corundum V2O3 (R-3c), on the lattice of Cr2O3 / LDA / average DOS within approximately ±0.2 eV of the Fermi level 0.904 states/eV per atom / highest spin magnetic moment among all atomic sites 0.330 Bohr magnetons; vs observed: unstrained V2O3 (R-3c): ordered moment 1.2 μB (for V)
Y3ScAu4 (Im-3m) / r2SCAN+SOC / average DOS within approximately ±0.2 eV of the Fermi level 0.540 states/eV per atom
FeSi-type manganese monosilicide / GGA-PBE / average DOS within approximately ±0.2 eV of the Fermi level 0.601 states/eV per atom / spin polarization near EF -55.02 % / shear modulus (VRH average) 142.9 GPa / Hill-averaged Young's modulus 348.4 GPa / elastic constant C11 394.7 GPa / elastic constant C12 112.9 GPa; vs observed: C11 321 GPa (B20 cubic, 6.5 K), C12 84.95 GPa (cubic B20, single crystal, 34 K, resonant ultrasound spectroscopy)
TiSi2TaC4 (P3m1), -1.6% biaxial strain in the (11-20) plane / BLYP / average DOS within approximately ±0.2 eV of the Fermi level 0.283 states/eV per atom
Ru2IrNi (P2/m) / GGA-PBEsol / average DOS within approximately ±0.2 eV of the Fermi level 1.220 states/eV per atom / Fermi velocity averaged over the Fermi surface 3.868 10⁵ m/s
Zr₂Hf₃B₄N (R3m, rhombohedral), with the lattice vectors of Hf₃Zr₂C₄N / GGA-PBEsol / average DOS within approximately ±0.2 eV of the Fermi level 0.346 states/eV per atom
Ni₂YLaSe₆ (P4/mmm, tetragonal) / GGA-PBE / average DOS within approximately ±0.2 eV of the Fermi level 0.589 states/eV per atom
Pd2GeSi (Pmc21), -2% uniaxial strain along [001] / GGA-PBEsol (remark: doubtful) / average DOS within approximately ±0.2 eV of the Fermi level 0.246 states/eV per atom
Al₆NiCo₂ (P3̄m1, trigonal) / LDA / average DOS within approximately ±0.2 eV of the Fermi level 0.584 states/eV per atom
RhCu (R-3m) / r²SCAN / average DOS within approximately ±0.2 eV of the Fermi level 1.325 states/eV per atom / Fermi velocity averaged over the Fermi surface 3.479 10⁵ m/s
Al₂Sn (P3̄m1, trigonal) / PBE+D3(BJ) / average DOS within approximately ±0.2 eV of the Fermi level 0.467 states/eV per atom / Fermi velocity averaged over the Fermi surface 13.69 10⁵ m/s
Co₂IrRu (C2/m, monoclinic), +0.8% uniaxial strain parallel to [010] / GGA-PBEsol / average DOS within approximately ±0.2 eV of the Fermi level 1.454 states/eV per atom / Fermi velocity averaged over the Fermi surface 3.287 10⁵ m/s / spin polarization near EF -8.38 % / highest spin magnetic moment among all atomic sites 1.273 Bohr magnetons